DFT results

Formula	Space group	System	lab value	Theory	Remark	Result
Ag13OsO6	Fm-3c	-	-	r2SCAN	-	width of the hyperbolic range of photon energy 0.00 eV; chroma C* 18; lightness L* 79; redness a* -3; yellowness b* 18; least plasma energy over polarisations 2.57 eV
KCu2S2	Pnnm	-	-	r2SCAN	-	magnetic moment 0.00 μB/atom
cubic RbBH4	F-43m	-	-	HSE06	-	theoretical least direct gap 7.41 eV
Ba2HgTeF4	P3m1	-	-	HSE06 with spin-orbit coupling	-	overall share of the conduction edge's spins on one axis in HSE06 50 %; excess of the least direct gap over the band gap with spin-orbit coupling in HSE06 0.00 eV; valley splitting of the valence edge in HSE06 0.000 meV
CsBF4	I4/mcm	-	CsBF4 (barite type, Pnma): density = 3.305 g/cm³	r2SCAN	-	density 3.38 g/cm³; energy above competing phases 30 meV/atom; cohesive energy 4.96 eV/atom
CsGeF3	R3m	-	-	a calculation of effective masses (r2SCAN on HSE06's structure, without spin-orbit coupling)	-	hole mass in the lightest direction 1.06 mₑ; hole mass in the heaviest direction 1.33 mₑ; holes' distance to the next band at their edge 3.00 eV; electrons' least distance to the next band, among the states near their edge 0.00 eV; holes' least distance to the next band, among the states near their edge 3.00 eV; mean mass of the heavier carrier in r2SCAN 1.23 mₑ
scandium(III) chromate (Sc2Cr3O12)	R-3	-	-	r2SCAN	-	theoretical least direct gap 2.66 eV
HgAlO2	P63/mmc	-	-	r2SCAN	-	volume 12.1 Å³/atom
CaYO(BO3)	Pnma	temperature: 300	-	Boltzmann equation in r2SCAN	-	mean lattice thermal conductivity at 300 K by the Boltzmann equation in r2SCAN 5.14 W/(m K); lattice thermal conductivity in r2SCAN at 300 K in the worst direction 3.59 W/(m K); ratio of the lattice thermal conductivity in r2SCAN at 300 K in the best direction to that in the worst 2.1; mean width of the phonons, as a share of their frequency, in r2SCAN at 300 K 1.7 %; share of the lattice thermal conductivity that is tunnelling between modes at 300 K by the Boltzmann equation in r2SCAN 8 %
niobium oxide phosphate (NbO(PO4))	P4/n	-	-	r2SCAN+rVV10	-	density 4.10 g/cm³; energy above competing phases -51 meV/atom; cohesive energy 6.24 eV/atom
Ag3AuS2	I4132	-	-	r2SCAN	-	theoretical least direct gap 0.56 eV
ScIrTe6	R-3	-	-	r2SCAN	-	theoretical band gap 0.12 eV
CdAlSbTe	P3m1	-	-	r2SCAN	-	magnetic moment 0.00 μB/atom
In2TeSe4	I4/m	-	-	r2SCAN+rVV10	-	formation energy -0.49 eV/atom
KTa3O5F6	R32	-	-	r2SCAN	-	volume 17.3 Å³/atom
SrCaCu2O4	P4/mmm	-	-	vdW-DF-cx	-	density 5.39 g/cm³; energy above competing phases 6 meV/atom; states at Fermi level 0.17 per eV per atom
disodium tin trioxide (Na2SnO3)	C2/m	-	-	r2SCAN	without LO-TO splitting	highest zone-center phonon 566 cm-1
BiBrF2	Pmmn	-	-	vdW-DF-cx	-	density 6.36 g/cm³
Rb2TlPo6	Immm	-	-	r2SCAN+rVV10	-	density 7.06 g/cm³; energy above competing phases 57 meV/atom; cohesive energy 2.50 eV/atom; states at Fermi level 0.34 per eV per atom
Zr4O2N3F3	P1	-	-	GLLB-SC	-	theoretical excess of the least direct gap over the band gap in GLLB-SC 0.22 eV
Ba2Ir2I	R-3m	wavelength: 1550, thickness: 10	-	PBE	-	least plasma energy over polarisations 0.66 eV; width of the clear window above the lowest plasmon 0.00 eV; reflectance at 1550 nm 31 %; plasmonic quality −ε1/ε2 at 1550 nm 0.00; lightness L* 65; redness a* 5
SrAu2O4	I41/a	-	volume = 13.88 Å³/atom (diffraction)	r2SCAN	-	volume 14.0 Å³/atom
Ba2ZnCl6	Fm-3m	-	-	r2SCAN+rVV10	-	formation energy -2.45 eV/atom
Mg2AsI	R-3m	-	-	r2SCAN+rVV10	-	density 3.97 g/cm³; energy above competing phases 19 meV/atom; cohesive energy 2.96 eV/atom
beta-bismuth(I) iodide	C2/m	-	-	rev-vdW-DF2	-	density 6.88 g/cm³; energy above competing phases 16 meV/atom
LiBi(CO3)2	P21/m	-	-	r2SCAN	-	volume 11.2 Å³/atom
TcIr2	Cmcm	-	-	LDA	-	reflectance at 58.4 nm by TDDFT 36.2 %; reflectance at 30.4 nm by TDDFT 1.48 %; depth of absorption at 58.4 nm by TDDFT 3.6 nm; depth of absorption at 30.4 nm by TDDFT 12.1 nm
Cu2Ga2Te3S	Fmm2	-	-	r2SCAN+rVV10	-	magnetic moment 0.00 μB/atom
Lu2Zr3O9	P1	-	-	r2SCAN	-	formation energy -3.79 eV/atom
Rb2P3	Fmmm	-	-	r2SCAN+rVV10	-	static dielectric constant 6.9
LiSr2CuN2	Pmmm	-	-	r2SCAN+rVV10	-	density 4.32 g/cm³; energy above competing phases 40 meV/atom; cohesive energy 3.81 eV/atom
Be2SiSe4	I-4	-	-	HSE06	-	theoretical least direct gap 2.89 eV